Ga5AlAs6 (P3m1, trigonal), -1.6% uniaxial strain along [1-100] by GGA-PBE -> harmonic average of the effective mass of holes over crystal directions 0.060 m0, energy relative to the unstrained structure 2.028 meV per atom, stress along the uniaxial loading direction (positive for tension) -1.675 GPa
NaMn8O13 (R-3, rhombohedral) by PBE+U -> highest spin moment of any atom 4.030 μ_B
Ba3Si6N2O12 (P-3, trigonal), -2% uniaxial strain along [1-100] by GGA-PBEsol -> cell volume per atom 13.5 Å3/atom
TiC2O6 (C2) by GGA-PBEsol -> formation energy per atom -1.72 eV atom⁻¹
Ru4Rh2CoNiAl8 (Cmmm, orthorhombic) by r²SCAN (remark: doubtful: it includes the strain energy of another functional's geometry) -> formation energy per atom -0.83 eV atom⁻¹
CdCu3O4 (Pm, monoclinic), +3.6% biaxial strain in the (001) plane by r²SCAN -> density of states at the Fermi level 0.617 states/eV per atom
Ir3Rh (C2/m) by GGA-PBE -> near-Fermi-level density of states (DOS, window half-width ≈ 0.2 eV) 1.025 states/eV per atom
Sr2TiNbO6 (P4/mmm, tetragonal), +2.4% uniaxial strain along [001] by TPSS -> near-Fermi-level density of states (DOS, window half-width ≈ 0.2 eV) 0.194 states/eV per atom
ordered MgS0.25Te0.75 (P-4m2, tetragonal), -0.75% biaxial strain in the (001) plane by GGA-PBE -> energy relative to the unstrained structure 0.411 meV per atom, average in-plane normal stress (+ tensile, − compressive) -0.281 GPa
Rb2Ge2Cl3Br3 (P-4m2), on the lattice of Cs2Ge2Cl3Br3 by GGA-PBEsol -> mean nearest-neighbor separation 2.870 Å, Rb-site bond length averaged over the 12 nearest neighbours 3.781 Å
Ga2AlP2N (P3m1, trigonal) by PBE0 -> calculated direct band gap 0.522 eV
LaY (P-6m2, hexagonal) by PET-MAD-S 1.6 (machine-learned potential) -> cell volume per atom 35.4 Å3/atom
ordered Pd2Si0.5Ge0.5 (P-6m2, hexagonal) by r²SCAN -> near-Fermi-level density of states (DOS, window half-width ≈ 0.2 eV) 0.433 states/eV per atom
GeSb2SeTe3 (R3m, rhombohedral), +0.8% biaxial strain in the (0001) plane by GGA-PBE (remark: doubtful) -> near-Fermi-level density of states (DOS, window half-width ≈ 0.2 eV) 0.273 states/eV per atom
cadmium metavanadate (Fm-3m, cubic) by PET-MAD-S 1.6+D3(BJ) (machine-learned potential) -> bulk modulus 222 GPa
rock-salt zirconium nitride by GGA-PBEsol -> cell volume per atom 11.8 Å3/atom [observed: volume 11.99 Å³/atom (diffraction)]
L12 AuCu3 (Pm-3m), -1.6% biaxial strain in the (001) plane by GGA-PBE -> cell volume per atom 13.4 Å3/atom [observed: unstrained AuCu3 (Pm-3m): volume 13.08 Å³/atom (diffraction)]
copper(I) bromide, two-dimensional crystal by GGA-PBE -> valence band maximum below the vacuum level 5.27 eV
GeSi3 (Cm), -2% biaxial strain in the (001) plane by GFN1-xTB (tight binding) -> calculated direct band gap 0.439 eV
HgGeO3 (R32, rhombohedral) by GGA-PBEsol (remark: doubtful: it includes the strain energy of another functional's geometry) -> formation energy per atom -1.05 eV atom⁻¹
LaFeCu4Sn (Pnma) by GGA-PBE -> lattice constant a 8.333 Å, b-axis lattice constant 5.253 Å, cell length c 10.67 Å
InGa2As2Sb (Imm2), -2% biaxial strain in the (001) plane by PET-OMat-S (machine-learned potential) -> energy relative to the unstrained structure 5.358 meV per atom, average in-plane normal stress (+ tensile, − compressive) -1.583 GPa
Cs3K3CoO4 (P63mc, hexagonal) by PBE+U -> net magnetization 0.00 μ_B/atom
titanium orthosilicate (Cmmm, orthorhombic), -2.25% uniaxial strain along [100] by rigid-ion Morse (force field) -> energy relative to the unstrained structure 5.234 meV per atom, stress along the uniaxial loading direction (positive for tension) -8.122 GPa